Calculated properties

According to r2SCAN, Ni2Cu3Al3 in C2/m (+3% biaxial strain in the (010) plane, other dimensions held) has a mean nearest-neighbour (NN) spacing of 2.432 Å.
At the HSE06@PBE level, tetragonal Sr$_2$ZrHfO$_6$ in P4mm shows a calculated band gap of 5.39 eV.
As measured, GaP0.5As0.5 (alloy, F-43m) has a smallest direct gap of 2.04 eV (polycrystal, 1e+17 carriers per cm³, 300 K, electroreflectance). According to HSE06@PBE, trigonal ordered GaP$_{0.5}$As$_{0.5}$ in P3m1 has a calculated minimum direct band gap of 1.623 eV.
At the SevenNet-0 (machine-learned potential) level, Ba2ScNbO6 in Pmm2 shows a mean atomic volume of 14.7 A^3/atom.
At the r2SCAN level, trigonal CSi$_3$ in P3m1 shows a mean atomic volume of 14.8 A^3/atom.
According to PBEsol, monoclinic HfZrNi$_2$Si$_4$ in Pm has an a-axis lattice constant of 5.149 Å, a b of 3.844 Å, a unit cell dimension c of 5.625 Å, a density ρ of 7.450 g/cc, a mean nearest-neighbour (NN) spacing of 2.440 Å and a conventional-cell β of 90.05 degrees.
According to rev-vdW-DF2, tetragonal SnF$_2$ in P4$_1$2$_1$2 (-1% biaxial strain parallel to (110)) (remark: doubtful: it includes the strain energy of another functional's geometry) has a strain energy of -3.108 meV atom⁻¹.
According to PET-OMAD-S (machine-learned potential), hexagonal BaAlSi in P$\bar{6}$m2 (-1.5% biaxial strain parallel to (0001)) has a strain energy of 5.067 meV atom⁻¹ and an average in-plane stress (tensile positive) of -2.168 GPa.
At the HSE03 level, La2Mn2O3Se2 in I4/mmm (-3% uniaxial strain along [100]) shows a magnetic moment of 0.00 μ_B/atom.
According to HSE06, orthorhombic CSi$_7$ in Pmm2 (at a pressure of 2 GPa) has a calculated band gap of 0.00 eV.
According to PBEsol, orthorhombic OsRuB$_4$ in Pmm2 (+2% biaxial strain parallel to (001)) has an a-axis lattice constant of 2.914 Å, a b of 4.742 Å, a unit cell dimension c of 4.010 Å, a density ρ of 10.03 g/cc, a mean nearest-neighbour (NN) spacing of 1.967 Å and a minimum distance from Ru to its nearest neighbors of 2.157 Å.
According to PBEsol, trigonal Au$_3$P in P$\bar{3}$m1 has a formation energy from the elements of 0.20 eV atom⁻¹.
At the MACE-MPA-0 (machine-learned potential) level, monoclinic ordered Sn$_{0.25}$Ge$_{0.75}$O$_2$ in C2/m shows a mean atomic volume of 10.4 A^3/atom.
According to rev-vdW-DF2, trigonal CoNiSbI in P3m1 has a formation energy from the elements of 0.06 eV atom⁻¹.
Experimentally, CdSe (wurtzite, P63mc) has a zone-centre TO phonon of 166 cm⁻¹ (A1 (E parallel to c)). At the r2SCAN+rVV10 level, cubic CdSe in Fm$\bar{3}$m (remark: without LO-TO splitting) shows an ω$_{max}$(Γ) of 99 1/cm.
Measurements on AuTeI (P21/c) find a = 7.313, b = 7.624, c = 7.255 Å (crystal structure determination, on the paper's own axes). At the r2SCAN+D3(BJ) level, AuTeI in P21/c shows an a-axis lattice constant of 7.302 Å, a b of 7.704 Å, a unit cell dimension c of 7.311 Å, a density ρ of 7.574 g/cc, a mean nearest-neighbour (NN) spacing of 2.665 Å and a conventional-cell β of 105.7 degrees.
At the HSE06 level, a two-dimensional crystal of ordered ZnSe$_{0.5}$Te$_{0.5}$ (at the lattice parameters of Sn$_2$SeTe) (remark: doubtful: a control may not isolate what it is meant to, or may not be quite as described) shows a calculated band gap of 2.42 eV.
According to PBE+D3(BJ), a sheet of In6GeSSe4 (remark: doubtful: a label or description may not fit the structure that was computed) has a thickness between the outermost atoms of 11.93 Å.
Experimentally, Te (P3121) has a highest zone-centre phonon of 142 cm⁻¹ (crystalline tellurium, Raman scattering). According to PBE+D3(BJ), trigonal Te in P3$_1$21 (remark: without LO-TO splitting) has an ω$_{max}$(Γ) of 136 1/cm.
According to r2SCAN, NiTa2O6 in P-1 (+2% biaxial strain in the (001) plane) (remark: doubtful: the k-points may have missed a band edge, or a crossing of bands) has an average electron effective mass of 3.50 m_0.
According to PBEsol, monoclinic CsGaTe$_2$ in C2/c (-1% biaxial strain parallel to (010)) (remark: doubtful) has an average electron effective mass of 0.40 m_0.
At the vdW-DF-cx level, SrMgGe in F-43m shows a lowest ω$_{opt}$(Γ) (< 0 if imaginary) of 165.3 1/cm.
At the LDA level, monoclinic Ga$_6$AlN$_7$ in C2/m (remark: doubtful) shows an average electron effective mass of 0.23 m_0.
When RbBe2BO3F2 (R32) is measured, the optical gap is 8.18 eV (UV absorption edge). At the PBEsol level, RbBe2BO3F2 in R32 shows a calculated minimum direct band gap of 6.083 eV.